Compound; Symmetry; System; Theory; Remark; Computed E_gap [eV]; experiment
orthorhombic AlLaO8Ta2; Cmmm; -; r2SCAN; -; 3.0; -
trigonal Pt3Sc2Zn; P-3m1; -; PBEsol; -; 0.0; -
tetragonal AgAlTe2; I-42d; (110) biaxial strain, ε = +0.8%; HISS+SOC; -; 2.2; unstrained AgAlTe2 (I-42d): band gap = 2.27 eV (300 K, room-temperature measurement quoted from Tell et al.)
trigonal S3SnTeZr; P3m1; -; HSE06+D3(BJ); -; 0.0; -
cubic CoGeMnTi; F-43m; -; B3PW91; -; 1.5; -
monoclinic AsAuKRb; P21/m; under biaxial strain of -2.25% in the (010) plane, other dimensions fixed; DSH; -; 2.0; -
tetragonal ordered BeMg0.5Hg0.5Se2; I-4; -; mTASK; -; 2.7; -
Li2SiSe3; Cc; on the lattice of Li2SiS3; HSE06; -; 3.1; -
orthorhombic Al2CuPt; Pmmm; with the lattice vectors of IrPtAl2; r2SCAN+SOC; -; 0.0; -
tetragonal ordered Mg0.5Cd0.5SiSb2; I-4; -; HSE06; -; 1.3; -
rhombohedral B2Ga2InP5; R3m; 1.5 GPa; HSE12s+SOC; -; 0.7; -
monoclinic ordered Hf0.5Zr0.5Si2C3; Cm; -; HSE06; -; 1.2; -
RuCu4; I4/mmm; -; r2SCAN; -; 0.0; -
rhombohedral Hf2N6TaZr3; R32; -; HSE12+SOC; -; 0.0; -
rhombohedral CGe2Pb2Sn3; R3m; -; rev-vdW-DF2; -; 0.0; -
orthorhombic LaO4Sb; Cmmm; -; vdW-DF-cx; -; 0.9; -
monoclinic Cu2S2Se2SnZn; C2; -; r2SCAN+D3(BJ); doubtful: the gap is so narrow that the bands may be crossed or inverted; 0.1; -
monoclinic ordered MoS0.5Se1.5; C2/m; -; GFN1-xTB (tight binding); doubtful: it relaxed to a cell whose proportions differ from the given one's by over 8%; 1.0; -
monoclinic ordered In0.25Ga0.75P0.5Sb0.5; C2; -; SCAN; -; 0.6; -
La2YFe2RuSi6; C2/m; -; HSE06; -; 0.0; -
rhombohedral BaK2Mo2O8; R-3m; -2% axial strain in the [1-100] direction; HSE06; -; 6.0; -
monoclinic As2Se3; C2/m; +1.5% axial strain in the [100] direction; HSE06+D3(BJ); -; 1.1; unstrained As2Se3 (phase not stated): optical gap = 1.78 eV (single crystal, 298 K, photon energy where absorption coefficient is 100 cm-1)
Cs2SrH4; I4/mmm; -; HSE06; -; 3.9; -
La2SbO2; I4/mmm; -; PBEsol+SOC; -; 0.0; La2SbO2 (anti-ThCr2Si2 type tetragonal, I4/mmm): band gap = 0.17 eV (film, optical absorption)